DFT results

Compound; Space group; System; Method; Remark; Highest phonon wavenumber at q = 0 (without LO–TO splitting) [cm⁻¹]; experimental value
AsC2SeTi4; No. 187; -; PET-MAD-S 1.6 (machine-learned potential); without LO-TO splitting; 557; -
iron sesquisulfide; No. 11; -; PET-OMat-S (machine-learned potential); without LO-TO splitting; 365; -
As2BaNb; No. 194; -; SevenNet-l3i5 (machine-learned potential); without LO-TO splitting; 199; -
B2Co3Ga2; No. 65; -; r²SCAN; without LO-TO splitting; 882; -
ZrB12; Fm-3m; -1.2% biaxial strain in the (111) plane; HSE; without LO-TO splitting; 1164; unstrained ZrB12 (Fm-3m): highest zone-centre phonon 1090 cm⁻¹ (single crystal, polarised Raman scattering)
Al4As6Ga3Sb; No. 44; -; PET-MAD-S 1.6 (machine-learned potential); without LO-TO splitting; 384; -
Nb2VW3; No. 123; -; GGA-PBEsol; without LO-TO splitting; 305; -
La3Li2Sn2; Immm; -; MACE-MPA-0 (machine-learned potential); without LO-TO splitting; 378; -
AgCdPS4; I-4; -; SevenNet-0 (machine-learned potential); without LO-TO splitting; 458; -
CdCo2GaIr2Ti2; No. 115; -; PET-OMat-S (machine-learned potential); without LO-TO splitting; 285; -
ZrPt2Si2; I4/mmm; -; r²SCAN; without LO-TO splitting; 539; -
MnO4Rh; No. 4; -; r2SCAN+D3(BJ); "doubtful; without LO-TO splitting"; 596; -
Al4Mn2Sc; No. 139; -; GGA-PBEsol; without LO-TO splitting; 405; -
CuEu; No. 194; -; GGA-PBEsol; without LO-TO splitting; 218; -
C3H6N8; No. 2; at 2 GPa; r2SCAN+D3(BJ); without LO-TO splitting; 3533; -
PbSnMgTe3; Imm2; -; PET-OMat-S (machine-learned potential); without LO-TO splitting; 177; -
Mo4RuTi5; No. 123; -; GGA-PBEsol; without LO-TO splitting; 322; -
AuFe2Ta3; No. 123; -; GGA-PBEsol; without LO-TO splitting; 258; -
As4GeS8; No. 216; -; GGA-PBEsol; without LO-TO splitting; 366; -
CdHgMg4S6; No. 10; -; MACE-MPA-0 (machine-learned potential); without LO-TO splitting; 356; -
TiMoIr2Co4; Amm2; -; SevenNet-0 (machine-learned potential); without LO-TO splitting; 250; -
Al6MoO12; No. 148; -; MACE-MPA-0+D3(BJ) (machine-learned potential); without LO-TO splitting; 824; -
Co5Fe3Pd2; No. 156; -; EAM (force field); without LO-TO splitting; 303; -
tetragonal caesium superoxide; No. 139; +2.4% biaxial strain in the (001) plane; optB88-vdW; without LO-TO splitting; 1113; unstrained CsO2 (I4/mmm): highest zone-centre phonon 1137 cm⁻¹ (300 K, Raman)